DFT results

When NaLiO (space group No. 62) is calculated with r2SCAN, the G is 45 GPa and the tensile modulus is 109 GPa.
We ran r²SCAN+rVV10 on the (121) surface of AgBi3 (space group Imm2) and found that its surface energy is 0.47 J m⁻².
When TaNi$_{4}$Pb (space group No. 129) is calculated with r2SCAN, the magnetization M is 0.00 μ_B/atom.
When the Cs$_{2}$Au(10-13) surface (space group No. 194) is calculated with r²SCAN+rVV10, the surface energy is 0.09 J m⁻².
When Zr$_{3}$Al$_{6}$Ge (space group No. 65) is calculated with r2SCAN, the bulk modulus K is 101 GPa.
We ran r2SCAN on WNiPt (space group Ama2) and found that its magnetization M is 0.00 μ_B/atom.
We ran optB86b-vdW on Al7Ge9Te8 (space group R3m) and found that its mass density is 4.52 g/cm3, its energy relative to the most stable decomposition products is 41 meV/atom and its Fermi-level density of states is 0.13 per eV per atom.
We ran HSE06 on K$_{2}$PdSe$_{2}$ (space group No. 12) and found that its calculated minimum direct energy gap is 2.36 eV and its calculated band gap with SOC is 1.77 eV.
We ran r2SCAN on HfMnHg (space group No. 129) and found that its mass density is 12.73 g/cm3, its cohesive energy is 3.42 eV atom⁻¹ and its Fermi-level density of states is 0.418 per eV per atom.
When 3R-TaSe$_{2}$ (space group No. 160) is calculated with r²SCAN+D4, the calculated electronic band gap is 0.20 eV. Experimentally, TaSe2 (R3m) has a band gap of 0 eV (a metal, no gap).
We ran r2SCAN on Co4NiPt (space group C2) and found that its G is 91 GPa and its tensile modulus is 242 GPa.
When Ni$_{2}$ZrSn (space group No. 225) is calculated with r2SCAN, the G is 54 GPa and the tensile modulus is 147 GPa.